crystal; symmetry; case; method; result; experimental value
rhombohedral BiFeO3; #161; neutral F interstitial (F_i), supercell size: 30 atoms, reference: pure elements; PBEsol; formation energy -0.54 eV; -
WS2; #194; free-standing 2D crystal, 1L nanosheet; HSE06; ionization energy 6.10 eV; WS2 (R3m): ionisation energy 5.74 eV (film, 1 layer)